Computed values

Compound, Space group, Case, observed, Functional, Remark, Result
Zn₂SSe, "P3m1, #156", "neutral O in an interstitial position, 36-atom supercell, elemental reference states", -, PBEsol, doubtful: it includes the strain energy of another functional's geometry, formation energy -0.2 eV
zinc-blende cadmium monosulfide, -, -, "CdS (P63mc): hole mass 0.8 m_e (density-of-states), Young's modulus 45 GPa; CdS (hexagonal, P63mc): shear modulus 15 GPa (293 K, polycrystal average from single-crystal data)", PBEsol+D3(BJ), -, hole mass (harmonic mean over directions) 0.292 m_e; shear modulus (Hill average) 16.30 GPa; Young's modulus (Hill average) 45.24 GPa; elastic constant C11 79.26 GPa; elastic constant C12 60.59 GPa; elastic constant C44 23.68 GPa
WO3, Cmcm, -, -, PBE, -, lattice constant a 5.512 Å; lattice constant b 5.537 Å; lattice constant c 7.537 Å
Cu₂KRbO₄, "Amm2, #38", "(010) face, 7.0 Å thick layer", -, PBEsol, -, electron affinity 3.6 eV
PtCo₂Fe, "Pmmm, #47", "(110) face, 8.4 Å thick layer", -, PBEsol, -, magnetic moment 1.6 μB/atom
In (indium metal), "I-43d, #220", "(001) face, 7.3 Å thick layer", In (I4/mmm): mean surface energy 0.63 J/m² (generally measured just below melting point), LDA, doubtful: it includes the strain energy of another functional's geometry, surface energy 0.6 J/m2
orthorhombic PtSi, Pnma, -, volume 14.79 Å³/atom (diffraction), CHGNet 0.3.0 (machine-learned potential), -, volume 16 Å³/atom
Li2ZrMoO6, R3, "neutral Mo-on-Zr antisite, 40-atom cell", -, PBE, -, mean outward shift of the defect site's first shell of neighbours -0.132 Å; largest shift of a host atom 0.154 Å